DFT results

With SevenNet-0+D3(BJ) (machine-learned potential), we obtain for SrCaPd₂O₆ in Amm2 (remark: doubtful: it relaxed to a cell whose proportions differ from the given one's by over 8%) a volume of 11.8 Å³ per atom.
Calculations on Bi₂Pd in I4/mmm with MACE-MPA-0 (machine-learned potential) yield a volume of 25.5 Å³ per atom. Measurements on it find a volume of 24.46 Å³/atom (diffraction).
Calculations on PbGe₃Se₂Te₂ in Cm with DFT-LDA yield a volume of 25.3 Å³ per atom.
With PET-OMat-S (machine-learned potential), we obtain for Ag₅Cu₃ in P4/mmm (under uniaxial strain of +0.75% in the [110] direction) a volume of 15.6 Å³ per atom.
With HSEsol, we obtain for InAl6Sb3As4 in C2/m (at 4 GPa) a volume of 19.6 Å³ per atom.
With revPBE0, we obtain for MgCdTe₂ in Cm a volume of 35.2 Å³ per atom.
Calculations on AsBi₃P₂ in Cm with DFT-LDA yield a volume of 26.7 Å³ per atom.
Calculations on CsK₂Bi in Fm3̄m with DFT-LDA yield a volume of 38.0 Å³ per atom.